{"formula": "NaSrSb", "sg": "P-62m", "xc": "the RPA on formation and cohesion (on PBEsol's orbitals)", "formation energy by the RPA [eV per atom]": -0.97, "cohesive energy by the RPA [eV per atom]": 2.71}
{"formula": "SnS4", "sg": "P1", "xc": "the RPA on formation and cohesion (on PBEsol's orbitals)", "remark": "from white Sn", "formation energy by the RPA [eV per atom]": -0.28}
{"formula": "Ti2GeC MAX phase", "sg": "P63/mmc", "xc": "the RPA on formation and cohesion (on PBEsol's orbitals)", "remark": "from hcp Ti", "formation energy by the RPA [eV per atom]": -0.85}
{"formula": "Nb2P5", "sg": "C2/m", "xc": "the RPA on formation and cohesion (on PBEsol's orbitals)", "formation energy by the RPA [eV per atom]": -0.65}
{"formula": "CeNH", "sg": "F-43m", "xc": "the RPA on formation and cohesion (on PBE's orbitals)", "formation energy by the RPA [eV per atom]": -1.10}
{"formula": "LaIrGe3", "sg": "I4mm", "xc": "the RPA on formation and cohesion (on PBEsol's orbitals)", "formation energy by the RPA [eV per atom]": -0.71}
{"formula": "Cu3Au-type Pt3In", "xc": "the RPA on formation and cohesion (on PBEsol's orbitals)", "remark": "from fcc In", "formation energy by the RPA [eV per atom]": -0.43}
{"formula": "MgCuAs", "sg": "P4/nmm", "xc": "the RPA on formation and cohesion (on PBEsol's orbitals)", "remark": "from grey As", "formation energy by the RPA [eV per atom]": -0.45}
{"formula": "Pd6Sn2B", "sg": "Fm-3m", "xc": "the RPA on formation and cohesion (on PBEsol's orbitals)", "remark": "from white Sn", "formation energy by the RPA [eV per atom]": -0.49}
{"formula": "full-Heusler Ni2ZrSn", "xc": "the RPA on formation and cohesion (on PBEsol's orbitals)", "remark": "from hcp Zr and white Sn", "formation energy by the RPA [eV per atom]": -0.55}
{"formula": "B2 NiIn", "xc": "the RPA on formation and cohesion (on PBEsol's orbitals)", "remark": "from fcc In", "formation energy by the RPA [eV per atom]": -0.14, "measured": "NiIn (P6/mmm): formation enthalpy = -47.35 kJ/mol (298.15 K, experimental value quoted from Schmid)"}
{"formula": "CsSe3Cl", "sg": "P2", "xc": "the RPA on formation and cohesion (on PBEsol's orbitals)", "formation energy by the RPA [eV per atom]": -0.84, "cohesive energy by the RPA [eV per atom]": 2.56}